DFT results

With PBEsol+SOC, we obtain for tetragonal CrPt4RhP in P4/mmm, tetragonal a N(E) within ~0.2 eV of E_F of 1.011 states/eV per atom, a maximum site-projected spin moment of 2.591 Bohr magnetons and a maximum on-site orbital magnetic moment (absolute value) of 0.115 Bohr magnetons.
With HSE06, we obtain for hexagonal Mg7Ga in P-6m2, hexagonal a calculated energy gap of 0.00 eV.
Calculations on wurtzite InAs in P63mc, hexagonal (biaxial ε_∥ = +1.6%, (10-10) plane) with HSE06 yield a calculated energy gap of 0.26 eV. In the lab, InAs (wurtzite, P63mc) shows a band gap of 0.48 eV (nanostructure, 10 K, polarized photocurrent spectroscopy).
With GGA-PBEsol, we obtain for ZnHfS3 in R-3 (at 6 GPa) a m_e* of 0.64 m_0.